* BaZn(BO3)F (P-6): DFT-r2SCAN hydrogenic donor binding energy 122.63 meV, effective donor Bohr radius a_D 6.6 Å, effective static dielectric constant seen by a point charge 9.7
* MgZn5O6 (Cmc21): the study of doping limits (r2SCAN, against HSE06's band edges) depth of the n-type pinning level below the bottom of the conduction band -1.72 eV, p-type dopability limit above the valence band edge 0.18 eV
* Li2As7Te12 (Cm): DFT-r2SCAN shear modulus of elasticity 10 GPa, Young's modulus (Y) 27 GPa
* Mg3Al2As4 (P-3m1): r2SCAN+rVV10 ΔE_f -0.5 eV atom⁻¹
* ScAlSF4 (P4/mmm): DFT-r2SCAN magnetization M 0.0 μB/atom
* CoTa3S6 (P6_322), (0001) surface: RPBE adsorption energy of intact H2O (RPBE) -0.64 eV
* AlF3 (Cmmm): DFT-r2SCAN shear modulus of elasticity 53 GPa, Young's modulus (Y) 132 GPa
* rhombohedral BaTiO3 (R3m): r2SCAN for the defects, against the other code's G0W0 band edges p-type doping limit above the G0W0 VBM 1.14 eV, n-type doping limit below the G0W0 CBM -0.38 eV
* Sc15VRu8OsPt7 (Cm): DFT-r2SCAN decomposition energy (negative if stable) 42 meV atom⁻¹, atomisation energy per atom 6.04 eV atom⁻¹, electronic density of states at the Fermi level N(E_F) 0.24 per eV per atom
* cubic perovskite AgNiF3 (Pm-3m): r2SCAN+U shear modulus of elasticity 37 GPa, Young's modulus (Y) 99 GPa
* Bi23MoSe30S6 (Cm): r2SCAN+rVV10 bulk modulus B 33 GPa
* InNbN2 (P6_3/mmc): DFT-r2SCAN ΔE_f -0.5 eV atom⁻¹
* Ta8Pt2C7 (P-3m1): DFT-PBEsol mass density 15.68 g cm⁻³, decomposition energy (negative if stable) 60 meV atom⁻¹, electronic density of states at the Fermi level N(E_F) 0.39 per eV per atom
* LaPt (P6_3/mmc): DFT-PBEsol average formation energy E_f for a vacancy set 1.71 eV
* Cd2CoTeO6 (P2_1/c), (001) surface, on: cation, u: Co 4.5: r2SCAN+U with 4.5 eV on Co adsorption energy for H2O bound to a cationic metal or metalloid centre -1.21 eV
* BiGe5Se6 (P21/m): rev-vdW-DF2 average volume per atom 24 Å^3/atom
* Cu3TaTe4 (Fmm2): r2SCAN+rVV10 average volume per atom 26 Å^3/atom
* CuNbO3 (P-1): r2SCAN+U average volume per atom 14 Å^3/atom; vs experiment: CuNbO3 (C2/m): volume 13.54 Å³/atom (diffraction)
* TmPtAs (P-6m2), (0001) surface: DFT-r2SCAN WF 2.4 eV
* GaVO2 (R-3m): DFT-r2SCAN bulk modulus B 123 GPa
* MgNiO3 (R3c): r2SCAN+U shear modulus of elasticity 112 GPa, Young's modulus (Y) 283 GPa
* NaAgAl2O4 (Pc): DFT-r2SCAN ΔE_f -2.5 eV atom⁻¹
* TaNb2AuC2S (R3m): DFT-r2SCAN ΔE_f -0.7 eV atom⁻¹
* K2Zn3Sb3 (P6_3/mcm): r2SCAN+rVV10 ΔE_f -0.2 eV atom⁻¹